Calculations on SrGaSi(11-20) surface (space group P-6m2, #187) (22.9 Å thick layer) with hybrid DFT (HSE06) yield a density of electronic states g(E) within roughly 0.2 eV on either side of the Fermi level of 0.269 states/eV per atom.
Calculations on the (110) surface of Zr2N2O (space group C2/m) (11.7 Å film) with hybrid DFT (HSE06) yield a γ_surf of 1.98 J/m^2.
Calculations on TaMo3 (space group C2/m, #12) with hybrid DFT (HSE06) yield a calculated bandgap of 0.00 eV.
Calculations on substitutional Hf (Hf(Co)) in hcp Co (space group P6_3/mmc, #194) (1 in every 36 substituted) with DFT (r2SCAN) yield a density of electronic states g(E) within roughly 0.4 eV on either side of the Fermi level of 0.846 states/eV per atom, a spin polarisation near the Fermi level of -66.59 % and a maximum site-projected spin moment of 1.895 Bohr magnetons.
Calculations on a neutral Cu vacancy defect (Vac(Cu)) (next to 8 Cu and 2 Si) in CaCu11Si (space group P-1, #2) (26-site supercell) with r2SCAN+D4 yield a density of electronic states g(E) within roughly 0.4 eV on either side of the Fermi level of 0.319 states/eV per atom.
With MACE-MPA-0+D3(BJ) (machine-learned potential), we obtain for Mn substituting for Bi in Bi2Sb2SeTe5 (space group C2/m) (1 in 6) a substitution energy of 0.27 eV.
With EAM (force field), we obtain for Ni3AgCu2Al8 (space group Pm, #6) (remark: doubtful: it relaxed to a cell whose proportions differ from the given one's by over 8%) a G_VRH of 35.05 GPa, a Young's modulus (Voigt–Reuss–Hill average) of 94.15 GPa, a highest Γ-point phonon frequency of the simulation cell of 327.5 cm-1, an Ag2CuAl4–Ni2CuAl4 mixing energy (R3m endmembers as reference) of 7.869 meV/atom, a νH of 0.343 and a vL (polycrystal) of 5.429 km s⁻¹.
With mBEEF, we obtain for Sc5Pt4Zn(101) surface (space group P4/mmm, #123) (13.0 Å thick layer) a work function of 3.93 eV.
With hybrid DFT (HSE06), we obtain for CdHg2S3 (space group I-4m2, #119) a cell parameter a of 4.184 Å, a lattice parameter c of 17.69 Å, a crystal density of 6.539 g/cm^3, an average nearest-neighbor distance of 2.557 Å and a minimum atomic pair distance r_min of 2.549 Å.
Calculations on substitutional Ru on the Pt site (Ru(Pt)) in fluorite-type PtSn2 (space group Fm-3m, #225) (1 in every 8 substituted) with DFT-PBEsol (remark: doubtful) yield a substitution energy of 0.83 eV.
Calculations on substitutional N on the As site (N(As)) in Al3PAsSb (space group C222, #21) (8.33% N-doped) with PBEsol0 yield a calculated largest energy gap near the Fermi level of 2.026 eV and a calculated energy gap between occupied and unoccupied states of 2.026 eV.
Calculations on the (010) surface of AuSbS2 (space group P-1) (11.6 Å film) with DFT (r2SCAN) yield an ionization potential of 5.47 eV.
Calculations on substitutional Au on the Ag site (Au(Ag)) (4-fold site) in Ag6SiSO8 (space group I4_1/amd, #141) (1 in every 12 substituted) with hybrid DFT (HSE06) yield a calculated largest energy gap near the Fermi level of 1.013 eV and a calculated energy gap between occupied and unoccupied states of 0.687 eV.
Calculations on trirutile-type MgTa2O6 with PBEsol0 yield a calculated largest energy gap near the Fermi level of 5.225 eV and a calculated energy gap between occupied and unoccupied states of 5.225 eV. In experiments on MgTa2O6 (P42/mnm), the band gap is 4.28 eV (absorption edge in optical transmission).
Calculations on SrTiSn3 (space group P6_3/mmc, #194) with SevenNet-l3i5 (machine-learned potential) (remark: without LO-TO splitting) yield a top zone-centre optical mode of 226 cm-1.
Calculations on substitutional Ta on the Ti site (Ta(Ti)) in TiPtS4 (space group P-3m1, #164) (1 in every 4 substituted) with DFT (LDA) (remark: doubtful: it includes the strain energy of another functional's geometry) yield a substitution energy of 0.73 eV.
With rVV10, we obtain for the neutral O interstitial (O(i)) in VW2TaS8 (space group P3m1, #156) (36-site supercell) a maximum host-atom displacement of 0.133 Å.
Calculations on substitutional Ga on the Mg site (Ga(Mg)) (site 2 of 2) in Mg3HgS4 (space group Pmn2_1, #31) (1 in every 12 substituted) with hybrid DFT (HSE06) (remark: doubtful: it includes the strain energy of another functional's geometry) yield a substitution energy of 2.96 eV.
With DFT (r2SCAN), we obtain for substitutional B on the Si site (B(Si)) in SnGe3Si2N8 (space group R-3m, #166) (1 in every 4 substituted) a cell parameter a of 5.736 Å, a lattice parameter c of 14.55 Å, an average of the 4 shortest interatomic distances from the doping site of 1.873 Å and a relative change in volume per atom of 0.058 %.
Calculations on BaPtPdIn2(100) surface (space group P4/nmm, #129) (4.7 Å thick layer) with r2SCAN+SOC (remark: doubtful: it includes the strain energy of another functional's geometry) yield a γ_surf of 0.72 J/m^2.
With DFT-PBEsol, we obtain for Zr2AsN (space group P4/mmm, #123) a B0 of 166 GPa.
With GAM, we obtain for Br substituting for Mg in MgO2 (space group Pa-3) (1 in 8) a net spin magnetic moment per cell of 2.998 Bohr magnetons and a maximum site-projected spin moment of 0.941 Bohr magnetons.
Calculations on the (100) surface of Cd4HgS4Te (space group Imm2) (4.2 Å film) with hybrid DFT (HSE06) yield a calculated bandgap of 2.09 eV.
With DFT-PBEsol, we obtain for neutral Ge on the Se site (Ge(Se)) in a sheet of Ge2SSe (32-site supercell) a vertical distance between the top and bottom atoms of 3.207 Å, an average outward movement of the atoms coordinating the defect site of -0.090 Å and a maximum host-atom displacement of 0.290 Å.